Computed values

Formula  Space group  Case  Theory  Remark  Computed energy band gap [eV]  experiment
Mg2ScAs2  #164  -  HSE06+D3(BJ)  -  0.00  -
MnNiSi  #194  pressure: 1.5 GPa  HISS  -  0.00  -
ZnSb2O6  #12  -  mTASK  -  2.39  ZnSb2O6 (P42/mnm): band gap 3.31 eV (single crystal, 295 K, UV-vis absorption edge)
CS2  #136  pressure: 1.5 GPa  HSE06+D3(BJ)  -  3.27  -
FeSi  Pm-3m  -0.5% uniaxial strain along [001]  MS2  -  0.00  unstrained FeSi (B20 (ε), P213): band gap 0.05 eV
Pm2O3  #164  -  HSE06  4f levels left out  5.34  -
ZrGeTe4  #36  pressure: 1.5 GPa  LDA  doubtful: the gap is so narrow that the bands may be crossed or inverted  0.11  ZrGeTe4 (Cmc21) at ambient pressure: band gap 0.5 eV (photoresponse onset)
MgScRhPt  #131  -  GGA-PBEsol  -  0.00  -